DFT results

Crystal, Space group, Case, Method, Remark, Volume per atom [Å³/atom], measured
PbF₄, "I4/mmm, #139", 2 GPa, PBE+D3(BJ), -, 14.4, PbF4 (I4/mmm) at ambient pressure: volume = 14.48 Å³/atom (diffraction)
Mo2CoNiSi2, R-3m, +2% biaxial strain in the (0001) plane, MACE-MPA-0 (machine-learned potential), doubtful: it relaxed to a cell whose proportions differ from the given one's by over 8%, 14.5, -
CSi₉, "Cm, #8", -1.2% uniaxial deformation along [001], r2SCAN, -, 17.7, -
CuO, "P6₃/mmc, #194", 1 GPa, LDA, doubtful: it relaxed to a cell whose proportions differ from the given one's by over 8%, 11.0, CuO (C2/c) at ambient pressure: volume = 9.85 Å³/atom (diffraction)
Li₂Nb₃S₆Te, "Amm2, #38", -, PET-OMAD-S (machine-learned potential), -, 19.2, -
RuPdGeSi, "P4mm, #99", -, PBE, -, 14.4, -
β-quartz SiO₂, -, 4 GPa, non-SCC DFTB (tight binding), -, 12.7, SiO2 (P6222) at ambient pressure: volume = 13.23 Å³/atom (diffraction)
ScGaN₂, "R3̄m, #166", -, PET-MAD-S 1.6 (machine-learned potential), -, 10.3, -
WMoS3Se, P3m1, at 1 GPa, MACE-MPA-0+D3(BJ) (machine-learned potential), -, 18.1, -
SrTl, Pm-3m, +1.2% biaxial strain in the (001) plane, r2SCAN, -, 34.1, unstrained SrTl (Pm-3m): volume = 32.58 Å³/atom (diffraction)
B2 MgAg, "Pm3̄m, #221", -, PBEsol, -, 17.7, volume = 16.85 Å³/atom (diffraction)
Cd₂ZnS₃, "I4̄m2, #119", +1% uniaxial deformation along [100], MACE-MPA-0 (machine-learned potential), -, 24.2, -
Cu₂AuAg, "Pmm2, #25", +0.5% (001) biaxial strain, PBE, -, 15.3, -
PbZnSeTe, R3m, -, PET-OMat-S (machine-learned potential), -, 29.3, -
Mo₄SSe₇, "Cm, #8", -0.8% uniaxial deformation along [010], PBE+D3(BJ), -, 19.3, -
In2AsSb, P3m1, +1.5% uniaxial strain along [0001], PET-OMat-S (machine-learned potential), -, 33.4, -
ZnO, "P6₃mc, #186", -, r2SCAN, -, 11.8, -
Ti₃VO₈, "P4̄m2, #115", +1.6% uniaxial deformation along [001], PET-OMat-S (machine-learned potential), -, 11.8, -
Ge₂SSe, "Pmc2₁, #26", -1.5% (001) biaxial strain, rev-vdW-DF2, -, 21.6, -
TaVO5, Pmn21, -, WC, -, 12.9, TaVO5 (Pnma): volume = 16.19 Å³/atom (diffraction)
Ca₅V₅O₁₄, "P1, #1", -, PBE+U, -, 12.9, -
ZrTaVSi₆, "P2, #3", +1.5% uniaxial deformation along [010], PBE, -, 14.9, -
Sr2Pd4As2SbP, P4mm, -, PBEsol, -, 20.2, -
MnFePd3Co3, P2/m, +3% biaxial strain in the (010) plane, PBEsol, -, 12.8, -